First-principles data

crystal	space group	theory	result	experiment
WAg3	Pmmm	SG4	heat of formation 0.6 eV atom⁻¹	-
BeCu2GeTe4	I-4	DFT (r2SCAN)	lattice parameter a 5.926 Å; lattice constant c 11.67 Å; ρ 5.828 g/cm3; mean NN distance 2.505 Å; average distance between Te and its 4 nearest neighbours 2.555 Å	-
anatase O2Ti	I4_1/amd	DFT-PBEsol	lattice thermal conductivity at 300 K, averaged over x, y and z 9.997 W m⁻¹ K⁻¹; basal-plane (⊥ c) lattice thermal conductivity at T = 300 K 11.86 W m⁻¹ K⁻¹; Tr(κL)/3 at 300 K with zero isotopic mass variance 10.03 W m⁻¹ K⁻¹	O2Ti (I41/amd): thermal conductivity 13.9 W/(m K) (film, 345 nm, in the basal plane, 295 K, beam-offset time-domain thermoreflectance); O2Ti (anatase, I41/amd): thermal conductivity 5.7 W/(m K) (300 nm polycrystalline sputtered film, through-thickness, electrical conductivity below 3 S/m, pulsed light heating thermoreflectance)
Sc3Ti3Ru2Al4	I4/mmm	optB86b-vdW	DOS within ~0.4 eV of EF 0.823 states/eV per atom	-
In2Ag2SnSb	P4mm	HISS+SOC	cell volume per atom 24 A^3/atom	-
Ag2BGaSSe3	P1	r²SCAN+D3(BJ)-ATM	directionally averaged hole effective mass (harmonic mean) 0.758 m_e	-
MoPt2W	P4/mmm	DFT-PBEsol	DOS within ~0.2 eV of EF 0.847 states/eV per atom; average electron speed at the Fermi level 4.155 10⁵ m/s; shear modulus (VRH average) 160.6 GPa; Young's modulus (Voigt–Reuss–Hill average) 411.5 GPa; elastic tensor component C11 622.7 GPa; elastic tensor component C12 97.37 GPa	-
Cs2PbCl2At2	I4/mmm	DFT (r2SCAN)	total (electronic + ionic) dielectric constant 11	-